DFT results

Ga7N3Sb4 (space group R3) was studied in rSCAN (remark: doubtful: it includes the strain energy of another functional's geometry), where its formation energy equals -0.1 eV per atom. Experimentally, RuZr (Pm-3m) has a = 3.253 Å (diffraction). Within r²SCAN, B2 RuZr (space group Pm3̄m, #221) is found to have a lattice constant a of 3.259 Å, a density of 9.223 g/cm³, a mean distance to the nearest neighbour of 2.823 Å and a mean distance from Zr to its 8 nearest neighbours of 2.823 Å. Within HSE, BiO₃Sc (space group R3̄, #148) (pressure: 2 GPa) is found to have a calculated smallest direct gap of 3.396 eV. SrY2O4 (space group Fd-3m) was studied in r²SCAN, where its formation energy equals -3.6 eV per atom. Within GGA-PBEsol, PtW (space group P4/nmm, #129) is found to have an elastic constant C13 of 219.6 GPa, an elastic constant C33 of 454.4 GPa, an elastic constant C44 of 84.77 GPa, a Drude plasma energy (mean over directions) of 6.091 eV, a Drude plasma energy (in the basal plane) of 6.946 eV and a Drude plasma energy (along c) of 3.847 eV. Experimentally, unstrained WS2 (P63/mmc) has a thermal conductivity of 53 W/(m K) (bilayer), a thermal conductivity of 124 W/(m K) (in the basal plane, 295 K) and a thermal conductivity of 2.9 W/(m K) (along c, 295 K, frequency-domain thermoreflectance). Within PET-OMAD-S+D3(BJ) (machine-learned potential), 3R-tungsten disulfide (+1.5% shear, axes [11̄00] and [112̄0]) is found to have a lowest optical phonon at the zone centre (negative if imaginary) of 288.7 cm⁻¹, a mean lattice thermal conductivity at 300 K of 122.9 W/(m K), a lattice thermal conductivity across the c axis at 300 K of 181.1 W/(m K), a lattice thermal conductivity along the c axis at 300 K of 6.593 W/(m K) and a mean lattice thermal conductivity at 300 K with a single isotope of each element of 159.0 W/(m K). Ag₂I₄Mg (space group P4̄2m, #111) was studied in PET-MAD-S 1.6 (machine-learned potential), where its shear modulus (Hill average) equals 5.34 GPa, its Young's modulus (Hill average) equals 14.31 GPa, its elastic constant C11 equals 19.50 GPa, its elastic constant C12 equals 11.28 GPa, its elastic constant C13 equals 13.84 GPa and its elastic constant C33 equals 18.51 GPa. Within MACE-MPA-0 (machine-learned potential), Ag2AlBS4 (space group I-4) (+1.5% biaxial strain in the (001) plane, other dimensions held) is found to have an energy relative to the unstrained cell of 4.231 meV/atom and a mean in-plane stress, positive in tension of 2.288 GPa. Within r²SCAN, Li₃O₄U (space group I4/mmm, #139) (uniaxial strain ∥ [100]: +1%) is found to have a net magnetic moment of 0.1 μB per atom. Within r²SCAN, rhombohedral perovskite CuLaO₃ ((101̄0)-plane biaxial strain: -1.5%, cell clamped out of plane) is found to have a density of states within about 0.2 eV of the Fermi level of 0.245 states/eV per atom, an energy relative to the unstrained cell of 6.645 meV/atom and a mean in-plane stress, positive in tension of -6.521 GPa. PRbZn (space group P6₃/mmc, #194) was studied in PET-OMat-S (machine-learned potential), where its formation energy equals -0.4 eV per atom. As measured, MgZn2O3 (alloy, P63mc) has a band gap of 3.99 eV (film, optical transmission). MgZn2O3 (space group Pmm2) was studied in r²SCAN0, where its calculated smallest direct gap equals 4.091 eV. When F6PbZn (R-3) is measured, the volume is 13.86 Å³/atom (diffraction). F₆PbZn (space group R3̄, #148) was studied in SevenNet-l3i5 (machine-learned potential), where its volume equals 15 Å³ per atom. BeCd₂Te₅Zn₂ (space group R3m, #160) was studied in r²SCAN, where its hole mass (harmonic mean over directions) equals 0.303 m_e. Within GGA-PBEsol, Fe2Pt3 (space group I4/mmm) is found to have a lowest optical phonon at the zone centre (negative if imaginary) of 73.71 cm⁻¹. Within MACE-MPA-0 (machine-learned potential), AlSnSeS (space group Ima2) is found to have a bulk modulus of 35 GPa. In₂NTi₆ (space group Fm3̄m, #225) was studied in HSE, where its calculated band gap equals 0.0 eV. Ge₂Ir (space group Pnnm, #58) was studied in r²SCAN (remark: without LO-TO splitting), where its highest zone-center phonon frequency equals 269 cm⁻¹. titanium monosilicide (TiSi) (space group P6₃/mmc, #194) was studied in r²SCAN, where its volume equals 15 Å³ per atom. Within HSE, Al₃Co₄W (space group I4/mmm, #139) (in the WRu₄Al₃ lattice) is found to have a calculated band gap of 0.0 eV. NbMoCN (space group R3m) (at 5 GPa) was studied in r²SCAN, where its change in volume equals -1.635 %. Within rev-vdW-DF2, Fe3Co4Ge (space group P4/mmm) (at 8 GPa) is found to have a net magnetic moment of 1.8 μB per atom. Within HSE, Mg₂SeTe₃Zn₂ (space group P4̄m2, #115) is found to have a lowest optical phonon at the zone centre (negative if imaginary) of 43.79 cm⁻¹. Au₂Pt (space group Cmcm, #63) was studied in r²SCAN, where its calculated band gap equals 0.0 eV.